DFT results

Mg3CdSSeTe2 (Cm, no. 8), P = 1 GPa; r2SCAN+D3(BJ); computed minimum vertical band gap 2.107 eV
CaGeBr4 (C2/m, no. 12), lattice parameters set to CaGeCl4 values; RS-DDH; computed minimum vertical band gap 3.799 eV
Na2TaBiO6 (sodium tantalum bismuth oxide) (R3, no. 146); DD-r2SCANH; computed minimum vertical band gap 3.625 eV
Li3Tl2Br5 (C2/m), +1% biaxial strain in the (001) plane; MGGAC; computed minimum vertical band gap 4.237 eV
KInO2 (potassium indium oxide) (R-3m, no. 166), lattice parameters set to KLuO2 values; HSE06; computed minimum vertical band gap 3.506 eV
In2GaAlN4 (I-4); PBE0; computed minimum vertical band gap 2.755 eV
wurtzite boron nitride, +1% biaxial strain parallel to (11-20), zero out-of-plane strain; HSE06; computed minimum vertical band gap 9.814 eV [experiment: BN (hexagonal (layered), P63/mmc): smallest direct gap = 6.42 eV (film, 300 K, photocurrent excitation spectroscopy)]
InGaS2Se (Cmc21), -0.75% uniaxial strain along [010]; HSE06+D3(BJ); computed minimum vertical band gap 2.579 eV; strain energy per atom 0.174 meV atom⁻¹; σ (uniaxial, tension positive) -0.350 GPa
Ca3CdO4 (calcium cadmium oxide) (Pmmm, no. 47), (001)-plane biaxial strain: -1%; HSE06; computed minimum vertical band gap 4.283 eV
half-Heusler YPdSb, (001)-plane biaxial strain: -1.2%; HSE06; computed minimum vertical band gap 1.308 eV
Al3BP3As (Pmm2), +1.5% biaxial strain in the (001) plane; HSE06; computed minimum vertical band gap 1.516 eV
Hg2MgSeTe2 (Imm2, no. 44), P = 3 GPa; HSE06; computed minimum vertical band gap 0.868 eV
Al2CO (P-4m2), +2% biaxial strain in the (001) plane, other dimensions held; HSE06; computed minimum vertical band gap 2.440 eV
Cd4ZnTe5 (cadmium zinc telluride) (Imm2, no. 44); HSE06; computed minimum vertical band gap 1.608 eV [experiment: Cd0.8Zn0.2Te (alloy, F-43m): optical gap = 1.57 eV (300 K, transmission cut-on energy, optical transmission)]
hafnium trisulfide (P2_1/m, no. 11), +4.5% [010] uniaxial strain, lateral dimensions fixed; LDA (VWN); computed minimum vertical band gap 1.120 eV [experiment: HfS3 (monoclinic ZrSe3-type, P21/m): smallest direct gap = 2.3 eV (nanostructure, UV-vis-NIR absorption)]
RaPbSeO6 (P312, no. 149); r2SCAN; computed minimum vertical band gap 1.997 eV